r2SCAN meta-GGA predicts that the (100) surface of RuPtGeSi [P21] (9.6 Å film) has an average nearest-neighbor distance of 2.479 Å, a height difference between the highest and lowest nuclei in the film of 7.878 Å and a min. internuclear distance of 2.433 Å.

As measured, ZnO (P63mc) has a volume of 11.90 Å³/atom (293 K, diffraction). rigid-ion Morse (force field) predicts that rock-salt ZnO [Fm-3m] has a volume per atom of 9.1 Å³ per atom.

Measurements on bulk SiC (cubic, F-43m) find a smallest direct gap of 6.0 eV (300 K). HSE06@PBE gives the 3C-silicon carbide(110) surface (hydrogen-terminated film, 6.2 Å thick) a calculated minimum direct energy gap of 3.438 eV.

r2SCAN meta-GGA predicts that the marcasite-type iron diselenide(100) surface (d<sub>slab</sub> = 11.8 Å) has an average nearest-neighbor distance of 2.318 Å, a height difference between the highest and lowest nuclei in the film of 11.54 Å and a min. internuclear distance of 2.244 Å.

When GaTe0.5Se0.5 (alloy, monoclinic, C2/m) is measured, the band gap is 1.8 eV (nanostructure, photoluminescence). PBE+D3 predicts that neutral interstitial Cu in ordered GaTe<sub>0.5</sub>Se<sub>0.5</sub> [P6<sub>3</sub>mc] (periodic cell with 72 atoms) has a calculated largest gap near E<sub>F</sub> of 0.576 eV and a calculated energy gap between occupied and unoccupied states of 0.000 eV.

Experiment gives InP (zincblende, F-43m) an electron affinity of 4.35 eV (300 K). HSE03 gives the wurtzite indium phosphide(10-10) surface [P6<sub>3</sub>mc] (d<sub>slab</sub> = 14.5 Å) an electron affinity χ of 4.02 eV.

PW91 predicts that Cd replacing Ag (site 3 of 4) in AgAlTe<sub>2</sub> (silver aluminum telluride) [Pm] (25% Cd doping) has a density of states within about 0.4 eV of the Fermi energy of 0.461 states/eV per atom.

Experiment gives bulk SiO2 (P42/mnm) an optical gap of 8.75 eV (single crystal, 290 K, optical absorption threshold). GGA-PBEsol predicts that the (110) facet of orthorhombic tridymite (silica) [C222<sub>1</sub>] (d<sub>slab</sub> = 4.4 Å) has a calculated minimum direct energy gap of 5.486 eV.

DFT-LDA gives an ultrathin sheet of HfZrSeO<sub>5</sub> (remark: doubtful) an electron affinity χ of 4.29 eV.

PW91 predicts that a sheet of PdNb2SeS5 has a density of states within about 0.4 eV of the Fermi energy of 0.191 states/eV per atom.

r2SCAN meta-GGA gives a (001)-oriented film of CsI (cesium iodide) (thickness ≈ 12 Å, Ag substituted for the outermost Cs) an IP of 6.68 eV.

vdW-DF-C09 gives Fe substituting for Co (next to 6 Co, 6 Ge and 1 Si) in Co4SiGe3 [R3] (under -1% of biaxial strain in the (0001) plane ({111} on the underlying cubic axes), 25% Fe) a net μ<sub>spin</sub> per cell of 1.04 μB and a highest spin moment of any atom of 0.585 μB.

GGA-PBEsol predicts that the ordered PdGe<sub>0.5</sub>Si<sub>0.5</sub>(100) surface [P2<sub>1</sub>] (d<sub>slab</sub> = 9.9 Å) has a specific surface energy of 0.83 J m-2.

r2SCAN meta-GGA gives an ultrathin sheet of SbNbSe<sub>4</sub> (+3% in-plane biaxial strain) a WF of 5.53 eV.

GGA-PBEsol predicts that Cs<sub>3</sub>CdPb<sub>2</sub>F<sub>9</sub> [P-3m1] has a volume per atom of 20.7 Å³ per atom.

WC gives the MgMnS<sub>2</sub>(010) surface [Cm] (d<sub>slab</sub> = 7.3 Å) (remark: not the ground state) a highest spin moment of any atom of 4.046 μB.

PBE+D2 gives Mn replacing Li in LiH<sub>2</sub>N [P4<sub>2</sub>/ncm] (25% Mn doping) (remark: doubtful: the moment doesn't fit the electron count, so bands are partly filled on this k-mesh) a net μ<sub>spin</sub> per cell of 4.258 μB and a highest spin moment of any atom of 3.551 μB.

r2SCAN meta-GGA gives Te replacing P (9-fold site) in LiCo<sub>6</sub>P<sub>4</sub> [P-6m2] (25% Te doping) (remark: doubtful) a lattice constant c of 3.317 Å.

SCAN gives CaSnTa2O7 [Imma] an electron band mass of 0.79 m₀.

DFT-LDA predicts that neutral interstitial O in TiSnS<sub>3</sub>Se [P3m1] ((0001) biaxial strain ε = +1.6%, 24-atom cell, relative to the pure elements) (remark: doubtful: it includes the strain energy of another functional's geometry) has a defect formation enthalpy ΔH<sub>f</sub> of -1.73 eV.

SevenNet-0 (machine-learned potential) gives the TaMo(100) surface [Cmmm] (d<sub>slab</sub> = 11.2 Å) a specific surface energy of 2.78 J m-2.

GGA-PBEsol predicts that the ordered Mg<sub>0.5</sub>Zn<sub>0.5</sub>Se(11-20) surface [R3m] (d<sub>slab</sub> = 6.1 Å) has an electron affinity χ of 3.56 eV.

r2SCAN meta-GGA gives the Ir<sub>3</sub>Rh(010) surface [C2/m] (d<sub>slab</sub> = 5.4 Å) (remark: doubtful: it includes the strain energy of another functional's geometry) a specific surface energy of 3.14 J m-2.

HSE06 hybrid DFT predicts that a (001) film of YSb (about 9 Å thick) (remark: doubtful: this k-mesh is coarse for a metal) has a WF of 3.94 eV.

PET-MAD-S 1.6 (machine-learned potential) predicts that an ultrathin sheet of Hf<sub>4</sub>Zr<sub>2</sub>Se<sub>7</sub>S<sub>5</sub> has an E<sub>form</sub> of -1.65 eV per atom.

In experiments on TiS2 (C2/m), the volume is 39.12 Å³/atom (diffraction). GGA-PBE predicts that spinel titanium disulfide has a volume per atom of 19.7 Å³ per atom.

GGA-PBEsol gives ordered PbS<sub>0.5</sub>Se<sub>0.5</sub> [R-3m] an E<sub>form</sub> of -0.54 eV per atom.

DFT-LDA gives the Au<sub>2</sub>Cu(0001) surface [P-3m1] (d<sub>slab</sub> = 19.8 Å) (remark: doubtful: the k-mesh, or the interpolation on it, may be too coarse) a density of states within about 0.2 eV of the Fermi energy of 0.290 states/eV per atom.

LAK predicts that the (110) facet of AlN (aluminum nitride) [F-43m] (d<sub>slab</sub> = 6.2 Å) (remark: doubtful: it includes the strain energy of another functional's geometry) has a specific surface energy of 2.46 J m-2.

r2SCAN meta-GGA predicts that a neutral Zn-on-Ag antisite in ZnAg3 [P63/mmc] (24-atom cell) has a mean radial displacement of the defect's first coordination shell (positive outward) of -0.024 Å and a maximum displacement of a host atom from its unrelaxed position of 0.078 Å.

GGA-PBEsol predicts that the GdNiSi(100) surface [P4/nmm] (d<sub>slab</sub> = 4.0 Å) has a WF of 3.27 eV.

r2SCAN meta-GGA predicts that Cd<sub>2</sub>V<sub>2</sub>O<sub>7</sub> (cadmium pyrovanadate) [C2/m] has an isotropic shear modulus μ (Hill approximation) of 30.03 GPa, a Young's modulus (Voigt–Reuss–Hill average) of 81.55 GPa, an isotropic Poisson ratio (VRH) of 0.358, a polycrystalline P-wave velocity of 5.364 km s⁻¹, a transverse wave speed c<sub>T</sub> in a polycrystalline solid of 2.525 km s⁻¹ and a θ<sub>D</sub> from elastic constants of 350.6 K.